RhNi (P4/mmm); DFT (PBEsol) (remark: without LO-TO splitting); maximum zone-center phonon frequency (no LO-TO splitting) 267 1/cm
MnGa (P213); r2SCAN meta-GGA; calculated density 7.143 g/cm^3; average nearest-neighbor distance 2.581 angstrom; a-axis lattice constant 4.876 angstrom; ⟨d_NN⟩ (Ga site, 13-fold coordination) 2.798 angstrom
TaMoPt2 (Pmmm); r2SCAN meta-GGA; electron-phonon resistivity at 300 K 27 μΩ·cm
MgCd₂PbSSe₃ (#6); r2SCAN meta-GGA; CBM effective mass 0.25 m_e
ZrTaRu (#107); PET-OMat-S (machine-learned potential); lowest zone-center optical phonon frequency (negative if imaginary) 144.4 1/cm
Co₄Al₂InGe (#47); rVV10 (remark: doubtful: it includes the strain energy of another functional's geometry); formation energy referenced to the Pmmm phases of Co₄Al₃Ge and Co₄In₃Ge 45.70 meV/atom
TaNbP₂ (#25), -0.75% biaxial strain in the (010) plane; r2SCAN meta-GGA; longest Ta bond length in the first coordination shell 2.534 angstrom; lattice strain perpendicular to the (010) planes 0.610 %
CaZrP₂O₈ (#164); HSE06 hybrid DFT (remark: without LO-TO splitting); maximum zone-center phonon frequency (no LO-TO splitting) 1238 1/cm
Sr₉P₅N (#8); PET-OMat-S (machine-learned potential) (remark: doubtful: the cell and its end members may not have kept one structure); formation energy referenced to the C2/m phases of Sr₃N₂ and Sr₃P₂ 40.19 meV/atom
In₂GaAl₃P₆ (#157); evGW0@PBEsol; theoretical electronic band gap 2.3 eV
InAl₄Sb₅ (#44), +3% biaxial strain in the (001) plane; r2SCAN meta-GGA (remark: doubtful); orientationally averaged electronic relative permittivity ε_r,∞ 11.34; polarization-averaged long-wavelength refractive index 3.367
La₂PTe (#123), on the lattice of La2AsTe; r2SCAN meta-GGA; electron-phonon resistivity at 300 K 27 μΩ·cm
LiSr₄B₃N₆ (#229); DFT (PBEsol); cell volume per atom 14 Å³/atom; vs lab value: volume = 14.80 Å³/atom (diffraction)
BaLa2O3 (P-3m1); HSEsol+SOC (remark: without LO-TO splitting); maximum zone-center phonon frequency (no LO-TO splitting) 345 1/cm
Ga₃Al₂P₂Sb₃ (#160), +2.25% shear strain between [11-20] and [1-100]; DFT (PBEsol); strain energy 1.554 meV/atom; shear component of the stress tensor 0.871 GPa
In₂Al₂PSb₂As (#5), on the lattice of Ga2Al2PSb2As; DD-RSH-CAM+SOC; theoretical E_g^dir 1.780 eV